Computed values

Formula & Symmetry & System & Functional & Remark & Result & expt. \\
\hline
monoclinic SnGeO$_{2}$ & Cm & - & DFT-r2SCAN & - & hole eff. mass (directional harmonic avg.) 1.029 mₑ & - \\
orthorhombic Ca$_{2}$Si & - & uniaxial strain ε = -2% along [010] & DFT-r2SCAN & - & volume 27.4 Å3/atom & - \\
rhombohedral Ti$_{8}$C$_{5}$ & R-3m & -1.5% equibiaxial strain in (0001) & GFN1-xTB (tight binding) & - & volume 11.6 Å3/atom & - \\
NaLaTi2O6 & I-42m & - & DFT-r2SCAN & doubtful & effective mass of electrons 0.84 mₑ & - \\
rhombohedral CdInAlO$_{4}$ & R3m & - & SevenNet-l3i5 (machine-learned potential) & - & volume 12.7 Å3/atom & - \\
Sb5AlP6 & Pm & - & WC & - & DOS within ~0.4 eV of E$_{F}$ 0.201 states/eV per atom & - \\
Al2 Ga1 In1 O6 & Cm, No. 8 & uniaxially strained by +0.5% along [001] & DFT (LDA) & - & hole eff. mass (directional harmonic avg.) 1.061 mₑ; E$_{strain}$ 0.091 meV/atom; uniaxial stress σ (positive in tension) 0.423 GPa & - \\
In & P63/mmc & - & PBE+D3 & - & DOS within ~0.2 eV of E$_{F}$ 0.486 states/eV per atom; average v$_{F}$ 11.18 10⁵ m/s & - \\
Sr2Co2O5 & P4/mmm & no spin & DFT-PBEsol & - & volume 11.6 Å3/atom & Sr2Co2O5 (Ima2): volume = 13.36 Å³/atom (diffraction) \\
rhombohedral GaBi & R-3m & - & DFT-PBEsol & doubtful & relative energy E$_{rel}$ vs. the CsCl-type polymorph 46.44 meV/atom & - \\
trigonal InAlN$_{2}$ & P3m1 & - & HSE06@PBE & - & theoretical bandgap 2.05 eV & Al0.5In0.5N (alloy, wurtzite, P63mc): optical gap = 2.56 eV (film, sputtered on sapphire, degenerate n-type 10^20-10^21 cm-3, Burstein-Moss shifted) \\
rhombohedral Fe$_{2}$Co$_{4}$PbSi & R-3m & - & r2SCAN+rVV10 & doubtful: it includes the strain energy of another functional's geometry & ΔE$_{f}$ -0.04 eV per atom & - \\
monoclinic Ti$_{3}$Ni$_{3}$Al$_{2}$ & Pm & - & DFT-PBEsol & - & shortest center-to-vertex distance in the Al coordination polyhedron 2.482 Å; longest Al–X distance (X = first-shell neighbor) 3.047 Å & - \\
trigonal Hg$_{2}$SeTe & P3m1 & - & DFT-PBE & - & volume 33.9 Å3/atom & - \\
orthorhombic Nb$_{2}$IrCo$_{5}$ & Amm2 & - & MACE-MPA-0 (machine-learned potential) & - & shear modulus (VRH average) 103.9 GPa; VRH Young's modulus 274.4 GPa; ν$_{VRH}$ 0.321; polycrystalline longitudinal sound velocity 5.997 km/s; shear sound speed (polycrystalline) 3.079 km/s; elastic Debye temperature θ$_{D}$ 439.6 K & - \\
monoclinic FeZnS$_{3}$O$_{8}$ & C2 & - & DFT-r2SCAN & - & magnetic moment per atom 0.00 μB/atom & - \\
trigonal Ca$_{3}$Mn$_{7}$BC & P-3m1 & - & DFT-PBE & - & largest local magnetic moment (spin contribution) 3.440 Bohr magnetons & - \\
Sc2Nb2AuAg & P-1 & C2/m order & PET-OMat-S (machine-learned potential) & - & volume 19.5 Å3/atom & - \\
rhombohedral Na$_{3}$Au$_{3}$Sb$_{2}$ & R-3m & - & DFT-PBE & - & ρ$_{calc}$ 7.287 g/cm3; mean nearest-neighbour distance 2.971 Å; unit cell dimension a 5.815 Å; c 21.09 Å; mean first-shell distance at the Na site 3.580 Å & - \\
orthorhombic YPb$_{2}$TaO$_{6}$ & Amm2 & uniaxial strain ε = +1.5% along [010] & PW91 & - & hole eff. mass (directional harmonic avg.) 0.737 mₑ; E$_{strain}$ 1.238 meV/atom; uniaxial stress σ (positive in tension) 1.653 GPa & - \\
rhombohedral CuCdZn$_{4}$O$_{6}$ & R3 & - & CHGNet 0.3.0 (machine-learned potential) & without LO-TO splitting & highest optical phonon frequency at Γ 486 cm-1 & - \\
rhombohedral YTlSSe & R3m & - & DFT-r2SCAN & - & hole eff. mass (directional harmonic avg.) 0.327 mₑ & - \\
hexagonal Ba$_{2}$MgS$_{3}$ & P-6 & - & SevenNet-0 (machine-learned potential) & - & volume 38.9 Å3/atom & - \\
rutile-type NiF$_{2}$ & - & - & PET-OMat-S (machine-learned potential) & - & volume 11.5 Å3/atom & volume = 11.12 Å³/atom (diffraction) \\